Computed values

- MgSiO3 post-perovskite in Cmcm, #63, Hf at the Mg position (Hf_Mg), sublattice concentration 1/12: PBEsol calculated widest gap near the Fermi level 4.475 eV, calculated gap between filled and empty levels 0.329 eV; vs lab value: undoped MgSiO3 (enstatite, Pbca): band gap 8.8 eV (300 K, normal-incidence specular reflectance)
- LiFeSiO4 in Pc, #7: HISS calculated widest gap near the Fermi level 5.278 eV, calculated gap between filled and empty levels 5.278 eV, largest spin moment on one atom 4.079 μB
- CdHgZn2Te4 in P-4m2, Ga substituting for Hg, 1 in 4: HSE06 calculated widest gap near the Fermi level 1.097 eV, calculated gap between filled and empty levels 0.000 eV
- CaCr2O6 in C2/m, #12, Y at the Ca position (Y_Ca), sublattice concentration 1/4: SCAN (remark: doubtful) calculated widest gap near the Fermi level 0.316 eV
- Zn6S5Se in Cm, Cl substituting for S (site 3 of 5), 1 in 15: PBEsol calculated widest gap near the Fermi level 1.237 eV, calculated gap between filled and empty levels 0.000 eV
- HoOH in F-43m, N substituting for O, 25% N: r²SCAN calculated widest gap near the Fermi level 1.607 eV, calculated gap between filled and empty levels 0.000 eV
- CsH2N in P1, #1, O at the N position (O_N), sublattice concentration 1/8: HSE06 calculated widest gap near the Fermi level 2.384 eV, calculated gap between filled and empty levels 0.000 eV
- In7Te10 in R32, #155, Ga at the In position (Ga_In) (site 3 of 3), sublattice concentration 1/14: LDA calculated widest gap near the Fermi level 0.686 eV, calculated gap between filled and empty levels 0.686 eV
- Y2ScInN4 in Pmm2, #25, neutral Sc on the Y site (Sc_Y) (site 1 of 2), 32 atoms/cell: DD-RSH-CAM calculated widest gap near the Fermi level 2.029 eV, calculated gap between filled and empty levels 2.029 eV
- Rb3NaRu2O8 in P-3m1, neutral O vacancy (2-fold site), 42-atom cell: PBEsol calculated widest gap near the Fermi level 0.499 eV, calculated gap between filled and empty levels 0.499 eV
- MgZn2S3 in P31m, #157, As at the S position (As_S) (next to 4 Zn), sublattice concentration 1/18: HSE06 calculated widest gap near the Fermi level 2.663 eV, calculated gap between filled and empty levels 0.000 eV, net spin moment of the cell 1 μB, largest spin moment on one atom 0.280 μB
- CdZn2Te3 in C2221, #20: revPBE0 calculated widest gap near the Fermi level 2.737 eV, calculated gap between filled and empty levels 2.737 eV
- moganite (SiO2): HSE06 calculated widest gap near the Fermi level 7.628 eV, calculated gap between filled and empty levels 7.628 eV; vs lab value: SiO2 (phase not stated): band gap 9.0 eV (300 K)
- orthorhombic InS, Rh at the In position (Rh_In), 6.25% Rh substitution: HSE06 (remark: doubtful: it relaxed to a cell whose proportions differ from the given one's by over 8%) calculated widest gap near the Fermi level 1.809 eV, calculated gap between filled and empty levels 1.809 eV; vs lab value: undoped InS (orthorhombic, Pnnm): band gap 2.11 eV (single crystal, 10 K, optical absorption)
- Na2HgSnSe4 in I-4, #82, In at the Hg position (In_Hg), sublattice concentration 1/4: TM calculated widest gap near the Fermi level 1.265 eV, calculated gap between filled and empty levels 0.000 eV
- ordered Cd0.5Zn0.5I2 in P-4m2, #115, Te at the I position (Te_I) (next to 2 Cd), sublattice concentration 1/16: HSE06+D3(BJ) calculated widest gap near the Fermi level 1.442 eV, calculated gap between filled and empty levels 1.133 eV, net spin moment of the cell 1 μB, largest spin moment on one atom 0.606 μB
- Ta2SnO6 in C2/c, Si substituting for Sn, 1 in 4: HSE06 calculated widest gap near the Fermi level 2.034 eV, calculated gap between filled and empty levels 2.034 eV
- AgNCO in R-3: HSE06 calculated widest gap near the Fermi level 4.231 eV, calculated gap between filled and empty levels 4.231 eV
- MgAl2O4 in Cmcm, P substituting for Mg, 16.7% P: r²SCAN (remark: doubtful) calculated widest gap near the Fermi level 2.168 eV
- Mg2Cd5STe6 in Cm, neutral Te vacancy (site 1 of 6), 28-atom cell: GW (G0W0 from PBEsol) calculated widest gap near the Fermi level 1.693 eV, calculated gap between filled and empty levels 1.693 eV
- NaBa3SbO6 in R-3c, neutral Sb vacancy, 44-atom cell: DD-PBE0 calculated widest gap near the Fermi level 2.181 eV, calculated gap between filled and empty levels 2.105 eV, net spin moment of the cell 5 μB, largest spin moment on one atom 0.794 μB
- GaAl3B2P6 in C2, As substituting for P (next to 2 Al and 2 B), 1 in 18: TASK calculated widest gap near the Fermi level 1.448 eV, calculated gap between filled and empty levels 1.448 eV
- β-MgMoO4 in C2/m, #12, Cd at the Mo position (Cd_Mo) (site 1 of 2), sublattice concentration 1/4: HSE06 calculated widest gap near the Fermi level 3.255 eV, calculated gap between filled and empty levels 3.255 eV; vs lab value: undoped MgMoO4 (C2/m): band gap 4.97 eV (single crystal, optical absorption edge)
- Cs2Sr2AsBi in P4mm, #99: HSE06 calculated widest gap near the Fermi level 1.474 eV, calculated gap between filled and empty levels 1.474 eV